Simulation summary

At the Boltzmann equation in r²SCAN+D4 level, Pt3Se4 in R-3m, rhombohedral shows a r2SCAN BTE coherent share of κ_lat at 300 K of 1.00 % and a mean phonon Γ/ω (r2SCAN+vdW, 300 K) of 0.4 %.
At the r2SCAN level, BaNb7O9 in P4/mmm, tetragonal shows an elastic shear modulus of 131 GPa and a modulus of elasticity in tension of 328 GPa.
At the r2SCAN level, Y2N (0001) in R-3m, rhombohedral shows a surface energy per unit area of 0.9 J/m2.
According to r2SCAN, CaLaCu4 in Immm, orthorhombic has an E_f of -0.1 eV per atom.
According to an optimally tuned hybrid, T2-MgAl2C2 has a calculated VBM–CBM gap of 2.6 eV.
Experimentally, Ca2Mn3O8 (C2/m) has an ordered moment of 2.5 μB (for Mn, 4 K, neutron powder diffraction). At the r²SCAN+U level, Ca2Mn3O8 in C2/m, monoclinic (remark: the magnetic order is undecided) shows a largest local moment of 2.64 μB, a magnetization of 0.70 T and an energetic preference for ferromagnetism over the lowest-lying alternative ordering of 0.0 meV per magnetic atom.
At the HSE06 level, TlCuTiSe3 in Cmcm, orthorhombic shows a calculated E_g^dir of 0.22 eV, a density ρ of 6.77 g/cc and an energy above the lowest-energy combination of other phases of 52 meV atom⁻¹.
According to HSE06, Ag2CdGeTe2S2 in C2, monoclinic has a calculated E_g^dir of 1.05 eV.